vdW-DF-cx gives orthorhombic CuI (Pmm2) a density of 6.07 g/cm^3 and a decomposition energy (negative if stable) of 115 meV/atom. Experimentally, CuI (cubic, F-43m) has a density of 5.62 g/cm³.
r2SCAN+U predicts that rhombohedral F6LiMoV (R3) has a total magnetic moment per atom of 0.00 Bohr magnetons per atom.
PBE predicts that tetragonal Ge2HoRu5V (P4/mmm) has a bulk modulus B0 of 183 GPa.
r2SCAN predicts that trigonal LuO8P2Rb2Tl (P-3m1) has a ΔEf of -2.62 eV/atom.
r2SCAN0 gives YF3 (P31c) a total magnetic moment per atom of 0.00 Bohr magnetons per atom.
HSE06+D3 gives orthorhombic CuLi2O2 (Immm) a total magnetic moment per atom of 0.00 Bohr magnetons per atom. As measured, it has a saturation moment per atom of 0.198 μB (single crystal, in a saturating field, 1.45 K, pulsed-field magnetization to 60 T).
r2SCAN+rVV10 predicts that trigonal Mo2Sb3Se4 (P3) (non-spin-polarized) has a density of 6.02 g/cm^3 and a cohesive energy Ec of 3.90 eV/atom.
PBE gives tetragonal Ca5N6Pd2 (I4/mmm) an atomic volume of 15.4 Å³ per atom.
HSE06 gives tetragonal Mn7O12Si (P42/nmc) a ΔEf of -2.06 eV/atom. In experiments on Mn7O12Si (braunite, I41/acd), the formation enthalpy is -4261 kJ/mol, or -2.208 eV/atom (powder, 298.15 K, phase equilibrium with third-law analysis).
r2SCAN+U predicts that Ba3CuNiO5 (Pmmn) has a total magnetic moment per atom of 0.00 Bohr magnetons per atom.
r2SCAN+U predicts that orthorhombic Mn2O4Ti (Imma) has a largest atomic magnetic moment of 4.15 μ_B, a net magnetization of 0.00 T and an energy gain of the FM state over the most stable alternative spin configuration of -43 meV per magnetic atom. In the lab, Mn2O4Ti (spinel, Fd-3m) shows a saturation moment per atom of 0.0643 μB. In the lab, Mn2O4Ti (α, P4122) shows an ordered moment of 4.9 μB (for Mn, Mn I site, neutron diffraction).
r2SCAN predicts that rhombohedral CdO6SnTi2 (R-3) has a ΔEf of -2.54 eV/atom.
r2SCAN+U+rVV10 predicts that perovskite F3RbV has a largest atomic magnetic moment of 2.27 μ_B, a net magnetization of 0.00 T and an energy gain of the FM state over the most stable alternative spin configuration of -35 meV per magnetic atom.
r2SCAN+D4 predicts that Hg3Al2Br8 (P-1) has a total magnetic moment per atom of 0.00 Bohr magnetons per atom.
r2SCAN+rVV10 gives orthorhombic INTa (Pmmn) an atomic volume of 21.8 Å³ per atom.
r2SCAN gives tetragonal BFe4 (P4/mbm) an atomic volume of 10.4 Å³ per atom.
PBE predicts that Nb6RhSn (Pm-3) has a total magnetic moment per atom of 0.00 Bohr magnetons per atom.
r2SCAN+rVV10 gives trigonal Bi2ClNpO6 (P-3m1) a density of 5.66 g/cm^3 and a cohesive energy Ec of 4.54 eV/atom.
PBE predicts that tetragonal Os2V (I4/mmm) has an atomic volume of 14.2 Å³ per atom.
r2SCAN gives tetragonal EuRh2Si2 (I4/mmm) an atomic volume of 17.1 Å³ per atom.
PBE predicts that lacunar spinel GaMo4S8 (F-43m) has a total magnetic moment per atom of 0.08 Bohr magnetons per atom.
PBE gives trigonal Gd2O2Se (P-3m1) a bulk modulus B0 of 103 GPa.
PBE predicts that hexagonal Al2MnNi2Y (P6/mmm) has a total magnetic moment per atom of 0.46 Bohr magnetons per atom.
r2SCAN+rVV10 gives monoclinic ordered UAs0.5P0.5 (C2/c) a total magnetic moment per atom of 0.00 Bohr magnetons per atom.